Computed values

Ca$_{2}$O$_{6}$SnZr [No. 225]; PBEsol (remark: without LO-TO splitting); highest phonon wavenumber at q = 0 (without LO–TO splitting) 864 cm^-1
AlC$_{5}$Hf$_{3}$Mn$_{2}$ [No. 194]; PBE; formation enthalpy -0.47 eV per atom
IrMn$_{3}$N [No. 221], biaxially strained by +1% in the (001) plane; PBE (remark: doubtful); density of states N(E) averaged over approximately E$_{F}$ ± 0.2 eV 1.310 states/eV per atom; strain energy 4.680 meV atom⁻¹; ⟨σ$_{∥}$⟩ (tension positive) 6.118 GPa
Hg3CdS2Te2 [P4/mmm]; PET-MAD-S 1.6 (machine-learned potential) (remark: without LO-TO splitting); highest phonon wavenumber at q = 0 (without LO–TO splitting) 183 cm^-1
MoO$_{12}$W$_{3}$ [No. 123]; PBEsol; cell parameter a 7.607 angstrom; unit cell dimension c 3.804 angstrom; mass per unit volume 6.332 g/cm3; mean nearest-neighbour (NN) spacing 1.900 angstrom; shortest O–neighbor distance in the first coordination shell 1.897 angstrom; longest O–X distance (X = first-shell neighbor) 1.907 angstrom
bcc Fe, biaxially strained by +2% in the (001) plane; PBE; mass per unit volume 7.978 g/cm3; mean nearest-neighbour (NN) spacing 2.473 angstrom; shortest Fe–neighbor distance in the first coordination shell 2.473 angstrom; longest Fe–X distance (X = first-shell neighbor) 2.473 angstrom; strain component in the direction normal to (001) -2.001 %; vs observed: unstrained Fe (α, bcc, Im-3m): density = 7.87 g/cm³ (298 K)
calcite-type CO$_{3}$Zn, pressure: 15 GPa; PBEsol; volume per atom 8.5 Å³ per atom; vs observed: CO3Zn (R-3c) at ambient pressure: volume = 9.39 Å³/atom (diffraction)
KLaNbO$_{6}$Ti [No. 216]; SevenNet-0 (machine-learned potential); formation enthalpy -2.86 eV per atom